DFT results

At the HSE06@PBE level, defect chalcopyrite CdGa2Se4 in I-4 (-0.75% biaxial strain in the (110) plane) shows a calculated E$_{g}$^dir of 2.255 eV. Measurements on unstrained CdGa2Se4 (thiogallate, I-4) find a smallest direct gap of 2.32 eV (300 K, allowed transition, optical). According to GGA-PBE, PIN in Amm2, #38 (-2% biaxial strain in the (100) plane) has a calculated E$_{g}$^dir of 2.922 eV. According to PBE+D3(BJ), Ag$_{3}$Bi$_{2}$SbS$_{6}$ in P-3m1, #164 has a calculated E$_{g}$^dir of 0.769 eV. According to SCAN, indium gallium zinc oxide in R3m, #160 (+1.2% biaxial strain in the (0001) plane) has a calculated E$_{g}$^dir of 1.621 eV. Experimentally, unstrained InGaZnO4 (R-3m) has a band gap of 3.5 eV (single crystal). According to HSE06@PBE, orthorhombic germanium(II) sulfide in Pnma, #62 (+1.2% biaxial strain in the (100) plane) has a calculated E$_{g}$^dir of 2.046 eV. Experimentally, unstrained GeS (Pnma) has a smallest direct gap of 1.7 eV (single crystal, 20 K, photoreflectance). According to RPBE, aluminium arsenide has a calculated E$_{g}$^dir of 2.026 eV. Measurements on it find a smallest direct gap of 2.9 eV (zinc blende, photoresponse of surface barrier contact). According to rev-vdW-DF2, HgCdS$_{2}$ in P3m1, #156 (remark: doubtful: the gap is so narrow that the bands may be crossed or inverted) has a calculated E$_{g}$^dir of 0.092 eV. According to GGA-PBE, In$_{3}$AlO$_{6}$ in R3, #146 has a calculated E$_{g}$^dir of 1.665 eV.